Calculated properties

- LiAgPbF₆ (P312): DFT-PBEsol (remark: doubtful) hole mass (harmonic mean over directions) 4.542 m_e
- Zn₇S₆Se (R3m): Stillinger-Weber (force field) lowest optical phonon at the zone centre (negative if imaginary) 33.24 cm⁻¹
- HgZn₃SeTe₃ (Amm2): DFT (LDA) volume 27.5 Å³ per atom
- CsRbCaClI₃ (Imm2): DFT-r2SCAN (remark: doubtful) hole mass (harmonic mean over directions) 1.599 m_e
- BaSr₂ZnSi₂O₈ (P3̄m1): DFT-PBEsol volume 13.0 Å³ per atom
- Sn₃SeS₅ (R3), -1.5% [112̄0] uniaxial strain: HSE06+D3(BJ) theoretical band gap 1.91 eV
- ScAlRh₂ (Fm3̄m), in the unit cell of ScZrRh₂: DFT-r2SCAN (remark: without LO-TO splitting) highest zone-center phonon 229 cm⁻¹
- Cr3Si-type Nb₃Rh, +1% [110] uniaxial strain: DFT (LDA) density of states within about 0.2 eV of the Fermi level 0.805 states/eV per atom
- W2Co (Fmmm): SCAN (remark: doubtful: it includes the strain energy of another functional's geometry) formation energy 0.17 eV per atom
- Si4Ge3Sn (P3m1): DFT-r2SCAN lowest optical phonon at the zone centre (negative if imaginary) 53.66 cm⁻¹
- SrCaBr2 (R-3m), -1.5% uniaxial strain along [1-100]: PET-OMat-S (machine-learned potential) (remark: without LO-TO splitting) highest zone-center phonon 156 cm⁻¹
- Mg₂HgZnS₄ (P3m1), at p = 4 GPa: HISS theoretical band gap 2.77 eV
- Zr₃TiN₄ (Pmm2): r2SCAN+D3(BJ)-ATM density of states within about 0.2 eV of the Fermi level 0.278 states/eV per atom
- CaPbTi2O6 (Pmm2): N12 volume 12.9 Å³ per atom
- BeCd₄Se₅ (I4̄), at p = 2 GPa: DFT-PBEsol volume 24.5 Å³ per atom
- Cs2PdF6 (P-3m1): SevenNet-l3i5 (machine-learned potential) volume 19.9 Å³ per atom; vs experiment: Cs2PdF6 (Fm-3m): volume 20.25 Å³/atom (diffraction)